DFT results

[r2SCAN+rVV10] Zr2IBr3 (No. 6): volume = 27.6 Å³/atom
[r2SCAN+rVV10] Cs2HfHgPo4 (I-42m): volume = 40.4 Å³/atom
[r2SCAN+U] NbNi2Ba3O9 (No. 8) (remark: the magnetic order is undecided): largest atomic moment = 0.99 μB, magnetisation = 0.06 T, lead of parallel spins over the best other order = 0.0 meV per magnetic atom
[r2SCAN+rVV10] FeI3 (No. 148): volume = 34.6 Å³/atom
[PBE] BiPtSrH (No. 156): density = 9.12 g/cm³, energy above competing phases = 40 meV/atom, cohesive energy = 3.56 eV/atom, states at Fermi level = 0.42 per eV per atom
[r2SCAN] ScPaC2 (No. 141): calculated band gap = 0.00 eV
[r2SCAN+U] Ti3Fe5O14 (No. 8): formation energy = -2.26 eV/atom
[r2SCAN] Mn2Na3O5 (No. 2): largest atomic moment = 3.31 μB, magnetisation = 0.00 T, lead of parallel spins over the best other order = -4 meV per magnetic atom
[spin-polarised G0W0 from HSE06] guyanaite (CrO2H) (No. 31): margin from the conduction edge up to the lowest empty d level by G0W0 from HSE06 = 0.00 eV
[r2SCAN] YCo4Ni (P6/mmm): net magnetic moment = 1.14 μB/atom
[PBE] AuNa2KO2 (No. 58): density = 4.61 g/cm³, energy above competing phases = -14 meV/atom, cohesive energy = 3.15 eV/atom
[r2SCAN] VCrNaF6 (No. 102): volume = 12.2 Å³/atom
[r2SCAN+U] infinite-layer NiLaO2: formation energy = -2.44 eV/atom
[PBE] InPt2La2 (No. 127): formation energy = -1.05 eV/atom
[HSE06] BiCsF4 (No. 164): calculated band gap = 6.09 eV
[PBEsol] Cs2Mn5O9 (P-3m1): largest atomic moment = 3.21 μB, magnetisation = 0.00 T, lead of parallel spins over the best other order = -158 meV per magnetic atom
[r2SCAN] Ba3Ti2O8 (No. 1): density = 5.54 g/cm³, energy above competing phases = 44 meV/atom, cohesive energy = 6.00 eV/atom
[r2SCAN+rVV10] NaH2AsO4 (P21/c): formation energy = -1.38 eV/atom
[HSEsol] Sc2BrCl2 (No. 12): calculated band gap = 1.11 eV
[r2SCAN] SrNi2P2 (I4/mmm): shear modulus = 43 GPa, Young's modulus = 110 GPa
[PBEsol+DMFT at 600 K with a fixed double counting] V2LiS4 (No. 58), double counting: fixed, kelvin: 600: magnetic ions' share of the states at the poorer edge of the gap by DMFT, taken as 0 if there is no gap or a wide band sets it = 0.0 %
[HSE06] LiCaZnO2F (P3m1): calculated band gap = 4.16 eV
[r2SCAN+rVV10] Au2Lu5Te2 (No. 64): volume = 25.1 Å³/atom; vs expt.: volume 25.13 Å³/atom (293 K, diffraction)
[r2SCAN] InCa3As3 (No. 62): net magnetic moment = 0.00 μB/atom